| Formula | Space group | Case | Method | Remark | Compression modulus [GPa] | measured |
|---|---|---|---|---|---|---|
| Ru2Pd8Ga | C2/m | - | PET-OMat-S (machine-learned potential) | - | 175 | - |
| MoNi2Zn | P4/mmm | - | PET-OMat-S (machine-learned potential) | - | 186 | - |
| Y2CrNiGe4 | Amm2 | - | PBEsol | not the ground state | 97 | - |
| CoPtNi2 | I-4m2 | - | EAM (force field) | - | 201 | - |
| C8H7BrS2 | P-1 | - | rVV10 | - | 13 | - |
| KTlI2 | R-3m | - | LDA | - | 20 | - |
| C6Br6 | P2_1/c | in the unit cell of C6Cl6 | PET-MAD-S 1.6+D3(BJ) (machine-learned potential) | - | 35 | - |
| Cu2CoAl4 | P4/mmm | - | PBEsol | - | 132 | - |
| Cd3BeSeTe3 | P3m1 | - | PBEsol | - | 46 | - |
| LiZrRhSi | F-43m | - | HSE06 | - | 160 | - |
| Hf2CBi | P6_3/mmc | - | r²SCAN | - | 137 | - |
| CdPt5Pd2 | I4/mmm | - | MACE-MPA-0 (machine-learned potential) | - | 187 | - |
| Pt2Co4Pd | R3m | - | MACE-MPA-0 (machine-learned potential) | - | 206 | - |
| TaNbPd3 | P4mm | - | PET-OMat-S (machine-learned potential) | - | 188 | - |
| TiZnIn2 | P4/mmm | - | PBEsol | - | 96 | - |
| ordered Ga0.2Al0.8N | Imm2 | - | PET-OMAD-S (machine-learned potential) | - | 192 | - |
| ScHfIn4 | F-43m | - | PET-OMAD-S (machine-learned potential) | - | 82 | - |
| HfTeSe4 | C2/m | - | rev-vdW-DF2 | - | 32 | - |
| V3Mn5Co3Zn | P3m1 | - | SevenNet-l3i5 (machine-learned potential) | - | 193 | - |
| Pd5Au | P4/mmm | - | r²SCAN | - | 180 | - |
| RbK4CuAs2 | R-3m | - | HSE06 | - | 18 | - |
| BaCdBiCl | P4/nmm | - | SevenNet-l3i5 (machine-learned potential) | - | 32 | - |
| ordered Mg0.5Zn0.5Se0.75Te0.25 | P3m1 | - | PBEsol | - | 51 | - |
| VRhCoPd | Pmmm | - | MACE-MPA-0 (machine-learned potential) | - | 212 | - |
| antimony | Pm-3m | - | PET-OMAD-S (machine-learned potential) | - | 62 | Sb (rhombohedral, R-3m): bulk modulus 38.2 GPa |
| antifluorite Li2S | Fm-3m | - | PET-OMat-S (machine-learned potential) | - | 41 | bulk modulus 41 GPa |
| Sc2AsSbO8 | Cmmm | - | PBEsol | - | 192 | - |
| Na4NpO5 | I4/m | - | PBEsol | - | 50 | - |
| MgCd2Sc6Al3 | C2/m | on the lattice of MgCd2Sc6In3 | PBEsol | - | 57 | - |
| Zn3SeTe2 | I-4m2 | - | Stillinger-Weber (force field) | - | 67 | - |
| La4ScSbSe2 | P2/m | on the lattice of La4BiSbSe2 | SevenNet-l3i5 (machine-learned potential) | - | 40 | - |
| AlB2 | P6/mmm | - | MACE-MPA-0 (machine-learned potential) | - | 246 | bulk modulus 170 GPa |